Relaxed structures from a DFT study of interstitial Au in Sb2Se3 (Pnma)

They can include metastable forms and reference structures, such as a clean host or a free molecule. Learned potentials proposed many of the starting structures, and made any amorphous part.

A periodic cell (1 Au, 24 Sb and 36 Se atoms, charge +2, net moment 1 μB), relaxed in HSE06:
61
Lattice="0 0 -11.609 0 -11.9659 0 -12.0115 0 0" pbc="T T T"
Sb -4.265 -8.903 -11.176
Sb -4.269 -4.929 -11.195
Sb -4.134 -0.931 -11.213
Se -10.521 -9.033 -10.931
Se -10.523 -4.991 -10.93
Se -10.891 -1.039 -10.936
Au -8.562 -0.93 -10.296
Se -6.642 -8.981 -10.157
Se -6.651 -4.924 -10.177
Se -6.248 -0.957 -9.689
Sb -11.654 -7.011 -9.641
Sb -11.817 -10.881 -9.484
Sb -11.813 -3.14 -9.473
Se -3.4 -10.872 -9.381
Se -3.489 -6.93 -9.407
Se -3.423 -3.008 -9.384
Se -9.584 -11.006 -8.064
Se -9.589 -2.974 -8.053
Se -9.532 -6.979 -8.023
Sb -5.516 -10.877 -7.764
Sb -5.563 -6.938 -7.76
Sb -5.522 -3.003 -7.74
Se -0.643 -8.953 -7.278
Se -0.656 -4.997 -7.28
Se -0.682 -0.983 -7.268
Se -4.444 -0.951 -6.41
Se -4.396 -8.827 -6.347
Se -4.398 -5.023 -6.35
Sb -10.299 -8.948 -6.248
Sb -10.314 -5.018 -6.243
Sb -10.341 -1.001 -6.213
Sb -1.739 -10.9 -5.382
Sb -1.753 -2.978 -5.378
Sb -1.732 -6.944 -5.257
Se -7.522 -10.953 -5.22
Se -7.529 -3.03 -5.2
Se -7.546 -6.985 -5.132
Se -11.398 -10.95 -4.326
Se -11.319 -6.985 -4.317
Se -11.406 -2.99 -4.336
Sb -6.32 -8.984 -3.899
Sb -6.335 -4.99 -3.868
Sb -6.39 -1 -3.893
Se -2.558 -0.972 -3.625
Se -2.463 -8.93 -3.536
Se -2.483 -4.976 -3.54
Se -8.572 -0.972 -2.357
Se -8.518 -8.938 -2.298
Se -8.519 -4.994 -2.273
Sb -0.431 -0.942 -2.126
Sb -0.341 -8.925 -1.941
Sb -0.367 -4.93 -1.935
Se -5.343 -11.012 -1.487
Se -5.373 -6.958 -1.492
Se -5.367 -2.888 -1.454
Sb -7.768 -10.887 -0.676
Se -1.542 -10.926 -0.682
Se -1.553 -2.922 -0.667
Se -1.518 -6.931 -0.616
Sb -7.78 -3.064 -0.61
Sb -7.679 -6.979 -0.364

A periodic cell (1 Au, 24 Sb and 36 Se atoms, charge +3), relaxed in HSE06:
61
Lattice="0 0 -11.609 0 -11.9659 0 -12.0115 0 0" pbc="T T T"
Sb -4.338 -5.342 -11.263
Sb -4.398 -9.331 -11.101
Sb -4.22 -1.358 -11.082
Se -10.646 -8.771 -10.929
Se -10.507 -4.83 -10.895
Se -10.435 -0.632 -10.917
Au -8.453 -11.156 -10.312
Se -6.729 -5.244 -10.178
Se -6.809 -9.232 -9.965
Se -6.541 -1.373 -9.965
Sb -11.738 -6.779 -9.582
Sb -11.822 -10.703 -9.506
Se -3.635 -7.298 -9.426
Se -3.438 -3.306 -9.39
Sb -11.559 -2.852 -9.408
Se -3.461 -11.208 -9.338
Se -9.567 -10.791 -8.085
Se -9.567 -6.776 -8.018
Se -9.409 -2.756 -7.956
Sb -5.6 -11.192 -7.777
Sb -5.563 -3.205 -7.814
Sb -5.665 -7.123 -7.668
Se -0.587 -4.684 -7.351
Se -0.655 -8.781 -7.293
Se -0.647 -0.796 -7.242
Se -4.484 -9.134 -6.42
Se -4.399 -5.221 -6.397
Se -4.454 -1.221 -6.421
Sb -10.249 -4.762 -6.267
Sb -10.355 -8.585 -6.158
Sb -10.346 -0.843 -6.109
Sb -1.719 -2.757 -5.359
Se -7.467 -11.232 -5.259
Sb -1.716 -10.693 -5.345
Sb -1.73 -6.717 -5.252
Se -7.527 -7.196 -5.171
Se -7.51 -3.279 -5.163
Se -11.402 -10.749 -4.258
Se -11.291 -6.769 -4.343
Se -11.356 -2.77 -4.307
Sb -6.257 -9.212 -4.031
Sb -6.278 -1.267 -3.979
Sb -6.359 -5.215 -3.747
Se -2.491 -8.705 -3.558
Se -2.531 -0.805 -3.59
Se -2.416 -4.781 -3.529
Se -8.561 -9.146 -2.447
Se -8.568 -1.264 -2.441
Se -8.523 -5.191 -2.199
Sb -0.399 -0.712 -2.089
Sb -0.382 -8.729 -1.882
Sb -0.328 -4.737 -1.831
Se -5.282 -11.244 -1.649
Se -5.427 -7.264 -1.461
Se -5.376 -3.218 -1.48
Sb -7.728 -11.202 -1.189
Se -1.578 -10.718 -0.655
Se -1.565 -6.707 -0.575
Se -1.428 -2.712 -0.593
Sb -7.796 -7.169 -0.45
Sb -7.677 -3.293 -0.33

A periodic cell (1 Au, 24 Sb and 36 Se atoms, charge +1), relaxed in DD-RSH-CAM:
61
Lattice="0 0 -11.609 0 -11.9659 0 -12.0115 0 0" pbc="T T T"
Sb -4.255 -8.907 -11.182
Sb -4.265 -4.935 -11.191
Sb -4.131 -0.938 -11.225
Se -10.514 -9.026 -10.953
Se -10.516 -4.995 -10.937
Se -10.902 -1.045 -10.939
Au -8.56 -0.933 -10.307
Se -6.646 -4.938 -10.156
Se -6.627 -8.976 -10.143
Se -6.238 -0.967 -9.694
Sb -11.652 -7.011 -9.638
Sb -11.812 -10.882 -9.494
Sb -11.809 -3.14 -9.462
Se -3.388 -10.877 -9.384
Se -3.455 -6.934 -9.405
Se -3.402 -3.013 -9.38
Se -9.596 -10.971 -8.038
Se -9.528 -6.985 -8.022
Se -9.595 -3.001 -8.017
Sb -5.522 -10.881 -7.782
Sb -5.558 -6.933 -7.784
Sb -5.517 -3.001 -7.75
Se -0.645 -8.943 -7.258
Se -0.646 -5.005 -7.257
Se -0.673 -0.981 -7.271
Se -4.391 -8.834 -6.36
Se -4.445 -0.949 -6.405
Se -4.389 -5.022 -6.349
Sb -10.287 -8.956 -6.223
Sb -10.291 -5.019 -6.211
Sb -10.321 -1.004 -6.21
Sb -1.753 -10.892 -5.38
Sb -1.758 -2.979 -5.377
Sb -1.761 -6.939 -5.253
Se -7.528 -10.957 -5.225
Se -7.524 -6.993 -5.193
Se -7.535 -3.039 -5.209
Se -11.406 -10.956 -4.315
Se -11.358 -6.985 -4.281
Se -11.402 -2.98 -4.328
Sb -6.317 -8.976 -3.918
Sb -6.343 -5.006 -3.881
Sb -6.413 -1.006 -3.87
Se -2.566 -0.972 -3.621
Se -2.486 -8.941 -3.526
Se -2.491 -4.954 -3.526
Se -8.516 -8.895 -2.33
Se -8.531 -5.028 -2.304
Se -8.594 -0.978 -2.346
Sb -0.438 -0.934 -2.115
Sb -0.334 -8.913 -1.954
Sb -0.354 -4.917 -1.934
Se -5.34 -10.998 -1.496
Se -5.364 -6.956 -1.5
Se -5.362 -2.902 -1.468
Se -1.547 -10.917 -0.672
Sb -7.782 -10.846 -0.671
Se -1.566 -2.923 -0.654
Se -1.515 -6.921 -0.617
Sb -7.795 -3.09 -0.619
Sb -7.691 -6.975 -0.387

A periodic cell (1 Au, 24 Sb and 36 Se atoms, net moment 1 μB), relaxed in DD-RSH-CAM:
61
Lattice="0 0 -11.609 0 -11.9659 0 -12.0115 0 0" pbc="T T T"
Sb -4.265 -4.904 -11.254
Sb -4.268 -1.052 -11.275
Sb -4.297 -8.963 -11.238
Se -10.354 -9.008 -11.097
Se -10.379 -4.964 -11.005
Se -10.368 -1.143 -11.038
Se -6.657 -8.973 -10.171
Se -6.608 -4.988 -10.152
Se -6.618 -0.995 -10.156
Sb -11.778 -10.898 -9.968
Sb -11.762 -7.1 -9.944
Sb -11.675 -3.025 -9.79
Se -3.558 -10.965 -9.408
Se -3.527 -6.973 -9.409
Se -3.48 -2.981 -9.416
Au -1.693 -9.009 -9.151
Se -9.607 -10.927 -8.079
Se -9.596 -7.048 -8.076
Se -9.556 -3.004 -8.041
Sb -5.646 -6.951 -7.759
Sb -5.622 -2.954 -7.834
Sb -5.671 -10.917 -7.746
Se -0.713 -5.031 -7.241
Se -0.714 -0.929 -7.237
Se -0.629 -8.95 -6.808
Se -4.47 -4.944 -6.455
Se -4.468 -0.952 -6.468
Se -4.452 -8.936 -6.434
Sb -10.097 -9 -6.311
Sb -10.317 -5.017 -6.328
Sb -10.314 -1.008 -6.329
Sb -1.729 -2.963 -5.39
Se -7.507 -11.005 -5.178
Sb -1.766 -10.997 -5.236
Se -7.51 -7.006 -5.184
Sb -1.775 -6.886 -5.225
Se -7.541 -3.019 -5.215
Se -11.375 -2.988 -4.363
Se -11.417 -11.007 -4.171
Se -11.42 -6.918 -4.166
Sb -6.368 -1.045 -3.858
Sb -6.357 -8.998 -3.808
Sb -6.393 -4.995 -3.848
Se -2.505 -4.879 -3.471
Se -2.499 -1.059 -3.477
Se -2.549 -8.953 -3.448
Se -8.502 -8.978 -2.258
Se -8.521 -4.973 -2.253
Se -8.493 -1.021 -2.257
Sb -0.282 -8.953 -2.155
Sb -0.289 -4.915 -2.032
Sb -0.285 -1.037 -2.041
Se -5.36 -10.977 -1.532
Se -5.37 -6.965 -1.534
Se -5.356 -2.977 -1.488
Se -1.418 -10.981 -0.668
Se -1.425 -6.918 -0.654
Se -1.496 -2.967 -0.558
Sb -7.712 -10.992 -0.456
Sb -7.718 -6.982 -0.456
Sb -7.783 -2.996 -0.432

A periodic cell (1 Au, 24 Sb and 36 Se atoms, charge -1), relaxed in DD-RSH-CAM:
61
Lattice="0 0 -11.609 0 -11.9659 0 -12.0115 0 0" pbc="T T T"
Sb -4.286 -4.894 -11.262
Sb -4.294 -1.06 -11.265
Sb -4.256 -8.964 -11.171
Se -10.35 -8.976 -11.129
Se -10.348 -4.926 -11.058
Se -10.321 -1.217 -11.145
Se -6.652 -8.974 -10.154
Se -6.621 -4.985 -10.144
Se -6.646 -1.01 -10.146
Sb -11.823 -10.829 -10.032
Sb -11.807 -7.129 -9.972
Sb -11.632 -3.021 -9.849
Se -3.593 -10.981 -9.373
Se -3.555 -6.959 -9.374
Se -3.495 -2.983 -9.409
Au -1.689 -9 -9.296
Se -9.608 -10.905 -8.07
Se -9.584 -7.068 -8.066
Se -9.535 -2.993 -8.042
Sb -5.63 -2.954 -7.813
Sb -5.719 -10.92 -7.74
Sb -5.688 -6.944 -7.744
Se -0.702 -5.043 -7.245
Se -0.716 -0.908 -7.222
Se -0.643 -8.964 -6.814
Se -4.472 -4.945 -6.45
Se -4.475 -0.946 -6.47
Se -4.479 -8.938 -6.439
Sb -10.112 -8.996 -6.301
Sb -10.306 -5.02 -6.341
Sb -10.308 -1.001 -6.342
Sb -1.726 -2.973 -5.375
Sb -1.752 -10.995 -5.242
Se -7.502 -7.004 -5.153
Sb -1.747 -6.908 -5.238
Se -7.517 -3.016 -5.188
Se -7.499 -11.016 -5.147
Se -11.358 -2.988 -4.391
Se -11.42 -11.013 -4.139
Se -11.405 -6.911 -4.148
Sb -6.349 -9.003 -3.798
Sb -6.371 -4.994 -3.812
Sb -6.328 -1.048 -3.828
Se -2.485 -4.88 -3.468
Se -2.49 -1.074 -3.475
Se -2.564 -8.943 -3.443
Se -8.522 -4.981 -2.262
Se -8.47 -1.015 -2.266
Se -8.492 -8.977 -2.248
Sb -0.289 -8.95 -2.176
Sb -0.269 -4.892 -2.002
Sb -0.266 -1.063 -2.026
Se -5.353 -10.974 -1.516
Se -5.364 -6.969 -1.524
Se -5.356 -2.978 -1.485
Se -1.427 -10.999 -0.695
Se -1.431 -6.9 -0.66
Se -1.514 -2.976 -0.537
Sb -7.706 -10.996 -0.443
Sb -7.71 -6.978 -0.444
Sb -7.849 -2.994 -0.427

A periodic cell (1 Au, 24 Sb and 36 Se atoms, charge +3, net moment 2 μB), relaxed in DD-RSH-CAM:
61
Lattice="0 0 -11.609 0 -11.9659 0 -12.0115 0 0" pbc="T T T"
Sb -4.309 -4.949 -11.276
Sb -4.297 -8.942 -11.085
Sb -4.348 -0.961 -11.106
Se -10.506 -9.112 -10.885
Se -10.501 -5.009 -10.935
Se -10.569 -0.963 -10.918
Au -8.436 -10.964 -10.275
Se -6.701 -4.986 -10.198
Se -6.641 -8.872 -9.926
Se -6.691 -1.051 -9.935
Sb -11.842 -10.996 -9.498
Sb -11.607 -6.995 -9.524
Sb -11.656 -3.024 -9.538
Se -3.49 -6.945 -9.405
Se -3.529 -2.984 -9.418
Se -3.457 -10.961 -9.335
Se -9.649 -10.991 -7.977
Se -9.47 -7 -7.99
Se -9.508 -2.979 -8.008
Sb -5.609 -10.927 -7.776
Sb -5.601 -6.932 -7.782
Sb -5.612 -2.989 -7.756
Se -0.644 -8.951 -7.252
Se -0.616 -5.009 -7.345
Se -0.658 -1.014 -7.253
Se -4.457 -8.895 -6.414
Se -4.41 -4.938 -6.417
Se -4.464 -0.997 -6.42
Sb -10.274 -4.991 -6.261
Sb -10.322 -8.887 -6.123
Sb -10.336 -1.104 -6.131
Sb -1.731 -10.951 -5.356
Se -7.493 -11.018 -5.271
Sb -1.738 -6.943 -5.314
Sb -1.767 -2.99 -5.311
Se -7.536 -6.965 -5.207
Se -7.549 -3.07 -5.204
Se -11.41 -10.976 -4.265
Se -11.356 -6.968 -4.305
Se -11.38 -3.019 -4.309
Sb -6.294 -8.984 -4.01
Sb -6.283 -1.052 -4.014
Sb -6.365 -5.013 -3.81
Se -2.504 -8.937 -3.564
Se -2.538 -1.009 -3.574
Se -2.49 -4.981 -3.528
Se -8.596 -8.903 -2.498
Se -8.593 -1.094 -2.496
Se -8.542 -4.998 -2.231
Sb -0.384 -8.962 -1.974
Sb -0.421 -0.961 -1.979
Sb -0.386 -4.965 -1.857
Se -5.322 -10.966 -1.666
Se -5.395 -7.02 -1.489
Se -5.411 -2.952 -1.477
Sb -7.795 -10.981 -1.205
Se -1.591 -10.932 -0.641
Se -1.543 -6.966 -0.571
Se -1.572 -2.957 -0.589
Sb -7.741 -6.947 -0.432
Sb -7.776 -3.059 -0.445

A periodic cell (1 Au, 24 Sb and 36 Se atoms, charge +3), relaxed in DD-RSH-CAM:
61
Lattice="0 0 -11.609 0 -11.9659 0 -12.0115 0 0" pbc="T T T"
Sb -4.318 -4.688 -11.271
Sb -4.15 -8.686 -11.053
Sb -4.413 -0.707 -11.13
Se -10.696 -1.2 -10.968
Se -10.402 -9.374 -10.917
Se -10.549 -5.116 -10.903
Au -8.446 -10.866 -10.313
Se -6.715 -4.845 -10.18
Se -6.492 -8.696 -9.959
Se -6.784 -0.816 -9.96
Sb -11.822 -3.163 -9.618
Sb -11.839 -11.184 -9.548
Sb -11.589 -7.069 -9.371
Se -3.392 -6.734 -9.355
Se -3.652 -2.768 -9.416
Se -3.446 -10.823 -9.323
Se -9.612 -11.137 -8.065
Se -9.591 -3.125 -8.08
Se -9.402 -7.173 -7.97
Sb -5.611 -10.789 -7.78
Sb -5.559 -6.824 -7.828
Sb -5.688 -2.911 -7.671
Se -0.554 -5.258 -7.403
Se -0.679 -1.109 -7.29
Se -0.636 -9.106 -7.237
Se -4.461 -8.791 -6.394
Se -4.417 -4.785 -6.374
Se -4.511 -0.88 -6.409
Sb -10.21 -5.117 -6.3
Sb -10.355 -1.313 -6.218
Sb -10.345 -9.048 -6.06
Sb -1.749 -11.084 -5.375
Sb -1.735 -7.097 -5.378
Se -7.509 -10.901 -5.269
Se -7.551 -6.852 -5.157
Sb -1.776 -3.101 -5.233
Se -7.589 -2.958 -5.164
Se -11.32 -3.157 -4.377
Se -11.433 -11.109 -4.266
Se -11.356 -7.096 -4.325
Sb -6.282 -0.935 -4.052
Sb -6.303 -8.874 -3.994
Sb -6.366 -4.913 -3.768
Se -2.529 -9.055 -3.6
Se -2.534 -1.155 -3.565
Se -2.428 -5.102 -3.536
Se -8.595 -8.817 -2.45
Se -8.612 -0.964 -2.44
Se -8.537 -4.916 -2.188
Sb -0.384 -9.103 -2.105
Sb -0.399 -1.087 -1.894
Sb -0.345 -5.088 -1.823
Se -5.304 -10.806 -1.647
Se -5.35 -6.878 -1.49
Se -5.446 -2.803 -1.438
Sb -7.765 -10.864 -1.205
Se -1.598 -11.041 -0.677
Se -1.479 -7.11 -0.615
Se -1.618 -3.104 -0.585
Sb -7.844 -2.956 -0.459
Sb -7.637 -6.829 -0.317

A periodic cell (1 Au, 24 Sb and 36 Se atoms, charge +2, net moment 1 μB), relaxed in DD-RSH-CAM:
61
Lattice="0 0 -11.609 0 -11.9659 0 -12.0115 0 0" pbc="T T T"
Sb -4.261 -8.913 -11.186
Sb -4.27 -4.928 -11.203
Sb -4.118 -0.933 -11.216
Se -10.517 -9.03 -10.94
Se -10.519 -4.987 -10.937
Se -10.897 -1.041 -10.938
Au -8.558 -0.928 -10.286
Se -6.645 -4.925 -10.151
Se -6.634 -8.977 -10.137
Se -6.233 -0.958 -9.677
Sb -11.664 -7.009 -9.648
Sb -11.83 -10.882 -9.493
Sb -11.825 -3.136 -9.473
Se -3.393 -10.872 -9.375
Se -3.492 -6.932 -9.409
Se -3.418 -3.011 -9.378
Se -9.587 -10.995 -8.065
Se -9.53 -6.976 -8.03
Se -9.589 -2.984 -8.049
Sb -5.522 -10.879 -7.756
Sb -5.569 -6.939 -7.759
Sb -5.528 -3.001 -7.727
Se -0.652 -8.944 -7.28
Se -0.664 -5.005 -7.279
Se -0.684 -0.982 -7.275
Se -4.441 -0.95 -6.395
Se -4.391 -8.83 -6.343
Se -4.395 -5.023 -6.343
Sb -10.296 -8.95 -6.25
Sb -10.312 -5.014 -6.24
Sb -10.331 -1 -6.22
Sb -1.746 -10.895 -5.378
Sb -1.757 -2.985 -5.376
Sb -1.736 -6.945 -5.253
Se -7.524 -10.952 -5.227
Se -7.54 -6.986 -5.156
Se -7.534 -3.035 -5.206
Se -11.394 -10.952 -4.319
Se -11.319 -6.987 -4.299
Se -11.4 -2.986 -4.328
Sb -6.31 -8.981 -3.915
Sb -6.329 -4.997 -3.878
Sb -6.388 -1.003 -3.898
Se -2.557 -0.973 -3.617
Se -2.47 -8.937 -3.522
Se -2.489 -4.973 -3.528
Se -8.572 -0.972 -2.356
Se -8.518 -8.917 -2.313
Se -8.529 -5.01 -2.293
Sb -0.422 -0.94 -2.125
Sb -0.324 -8.922 -1.943
Sb -0.351 -4.93 -1.933
Se -5.354 -11.016 -1.501
Se -5.373 -6.96 -1.506
Se -5.376 -2.885 -1.468
Sb -7.78 -10.872 -0.667
Se -1.541 -10.923 -0.678
Se -1.552 -2.925 -0.661
Se -1.515 -6.931 -0.615
Sb -7.794 -3.075 -0.607
Sb -7.691 -6.974 -0.38

A periodic cell (1 Au, 24 Sb and 36 Se atoms, charge +3), relaxed in DD-RSH-CAM:
61
Lattice="0 0 -11.609 0 -11.9659 0 -12.0115 0 0" pbc="T T T"
Sb -4.334 -5.338 -11.26
Sb -4.381 -9.324 -11.107
Sb -4.215 -1.355 -11.086
Se -10.642 -8.776 -10.931
Se -10.504 -4.825 -10.901
Se -10.448 -0.645 -10.918
Au -8.454 -11.158 -10.306
Se -6.734 -5.247 -10.167
Se -6.794 -9.22 -9.958
Se -6.542 -1.377 -9.959
Sb -11.747 -6.779 -9.582
Sb -11.84 -10.711 -9.506
Se -3.617 -7.294 -9.421
Se -3.427 -3.308 -9.386
Sb -11.574 -2.843 -9.414
Se -3.449 -11.209 -9.337
Se -9.585 -10.784 -8.064
Se -9.56 -6.776 -8.022
Se -9.413 -2.752 -7.962
Sb -5.605 -11.191 -7.781
Sb -5.568 -3.209 -7.814
Sb -5.669 -7.122 -7.668
Se -0.667 -8.773 -7.296
Se -0.6 -4.691 -7.348
Se -0.654 -0.796 -7.245
Se -4.477 -9.137 -6.42
Se -4.397 -5.222 -6.384
Se -4.445 -1.222 -6.421
Sb -10.25 -4.761 -6.262
Sb -10.351 -8.592 -6.161
Sb -10.34 -0.834 -6.112
Sb -1.727 -2.762 -5.355
Se -7.463 -11.238 -5.268
Sb -1.724 -10.69 -5.342
Sb -1.733 -6.713 -5.253
Se -7.527 -7.203 -5.181
Se -7.509 -3.285 -5.173
Se -11.401 -10.746 -4.25
Se -11.288 -6.768 -4.332
Se -11.357 -2.77 -4.297
Sb -6.243 -9.214 -4.035
Sb -6.263 -1.274 -3.987
Sb -6.351 -5.218 -3.747
Se -2.535 -0.802 -3.582
Se -2.498 -8.705 -3.55
Se -2.429 -4.779 -3.519
Se -8.568 -9.137 -2.463
Se -8.569 -1.273 -2.45
Se -8.531 -5.193 -2.205
Sb -0.391 -0.711 -2.088
Sb -0.369 -8.725 -1.877
Sb -0.319 -4.733 -1.827
Se -5.279 -11.247 -1.668
Se -5.421 -7.268 -1.47
Se -5.372 -3.221 -1.49
Sb -7.731 -11.2 -1.198
Se -1.578 -10.714 -0.649
Se -1.567 -6.701 -0.566
Se -1.435 -2.707 -0.588
Sb -7.798 -7.179 -0.451
Sb -7.685 -3.291 -0.337

A periodic cell (24 Sb and 36 Se atoms), relaxed in HSE06:
60
Lattice="0 0 -11.609 0 -11.9659 0 -12.0115 0 0" pbc="T T T"
Sb -4.274 -8.864 -11.203
Sb -4.27 -4.882 -11.202
Sb -4.27 -0.898 -11.192
Se -10.492 -9.07 -10.974
Se -10.483 -5.077 -10.965
Se -10.488 -1.085 -10.979
Se -6.627 -8.914 -10.152
Se -6.615 -4.93 -10.131
Se -6.613 -0.947 -10.119
Sb -11.635 -11.064 -9.627
Sb -11.635 -7.07 -9.609
Sb -11.614 -3.086 -9.606
Se -3.468 -10.895 -9.411
Se -3.479 -6.922 -9.409
Se -3.466 -2.938 -9.408
Se -9.519 -11.056 -8.043
Se -9.515 -7.062 -8.04
Se -9.502 -3.067 -8.036
Sb -5.578 -10.881 -7.818
Sb -5.591 -6.897 -7.816
Sb -5.589 -2.905 -7.831
Se -0.618 -9.04 -7.296
Se -0.614 -5.044 -7.307
Se -0.62 -1.055 -7.282
Se -4.464 -8.888 -6.452
Se -4.472 -4.91 -6.455
Se -4.457 -0.914 -6.464
Sb -10.27 -9.095 -6.257
Sb -10.286 -5.105 -6.24
Sb -10.269 -1.109 -6.241
Sb -1.702 -11.049 -5.407
Sb -1.724 -7.067 -5.376
Sb -1.72 -3.061 -5.382
Se -7.541 -10.953 -5.175
Se -7.551 -6.965 -5.167
Se -7.545 -2.971 -5.187
Se -11.363 -11.036 -4.355
Se -11.374 -7.036 -4.343
Se -11.376 -3.067 -4.337
Sb -6.42 -8.956 -3.8
Sb -6.425 -4.964 -3.825
Sb -6.423 -0.976 -3.816
Se -2.481 -9.023 -3.598
Se -2.483 -5.042 -3.598
Se -2.472 -1.053 -3.608
Se -8.532 -8.934 -2.214
Se -8.535 -4.933 -2.224
Se -8.539 -0.962 -2.222
Sb -0.379 -8.994 -1.993
Sb -0.371 -5.015 -2.023
Sb -0.365 -1.026 -2.007
Se -5.386 -10.922 -1.502
Se -5.39 -6.931 -1.503
Se -5.373 -2.946 -1.493
Se -1.53 -10.996 -0.67
Se -1.53 -7 -0.663
Se -1.52 -3.012 -0.672
Sb -7.735 -10.916 -0.44
Sb -7.731 -6.918 -0.423
Sb -7.73 -2.941 -0.444

A periodic cell (24 Sb and 36 Se atoms), relaxed in DD-RSH-CAM:
60
Lattice="0 0 -11.609 0 -11.9659 0 -12.0115 0 0" pbc="T T T"
Sb -4.261 -8.852 -11.202
Sb -4.257 -4.869 -11.2
Sb -4.256 -0.885 -11.194
Se -10.485 -9.062 -10.981
Se -10.478 -5.069 -10.975
Se -10.481 -1.08 -10.982
Se -6.619 -8.895 -10.144
Se -6.61 -4.909 -10.126
Se -6.608 -0.927 -10.117
Sb -11.637 -11.055 -9.622
Sb -11.639 -7.064 -9.617
Sb -11.621 -3.076 -9.609
Se -3.456 -10.879 -9.406
Se -3.467 -6.902 -9.402
Se -3.454 -2.917 -9.402
Se -9.508 -11.045 -8.045
Se -9.508 -7.051 -8.044
Se -9.496 -3.059 -8.04
Sb -5.582 -10.86 -7.817
Sb -5.595 -6.876 -7.814
Sb -5.592 -2.884 -7.826
Se -0.616 -9.029 -7.3
Se -0.615 -5.033 -7.304
Se -0.616 -1.047 -7.289
Se -4.453 -0.891 -6.452
Se -4.458 -8.866 -6.445
Se -4.466 -4.887 -6.444
Sb -10.261 -9.08 -6.255
Sb -10.274 -5.09 -6.239
Sb -10.26 -1.098 -6.24
Sb -1.706 -11.035 -5.396
Sb -1.723 -7.05 -5.378
Sb -1.718 -3.05 -5.385
Se -7.536 -10.933 -5.183
Se -7.545 -6.946 -5.178
Se -7.54 -2.951 -5.194
Se -11.356 -11.027 -4.347
Se -11.366 -7.03 -4.339
Se -11.366 -3.055 -4.335
Sb -6.404 -8.937 -3.807
Sb -6.409 -4.946 -3.828
Sb -6.407 -0.957 -3.819
Se -2.478 -9.015 -3.591
Se -2.478 -5.029 -3.594
Se -2.471 -1.041 -3.598
Se -8.53 -8.914 -2.22
Se -8.535 -4.914 -2.229
Se -8.537 -0.941 -2.226
Sb -0.359 -8.985 -1.991
Sb -0.352 -5.003 -2.015
Sb -0.348 -1.013 -2.001
Se -5.376 -10.9 -1.505
Se -5.379 -6.91 -1.507
Se -5.364 -2.926 -1.499
Se -1.522 -10.983 -0.658
Se -1.524 -6.989 -0.656
Se -1.516 -3.001 -0.664
Sb -7.733 -10.9 -0.44
Sb -7.732 -6.9 -0.428
Sb -7.726 -2.922 -0.441
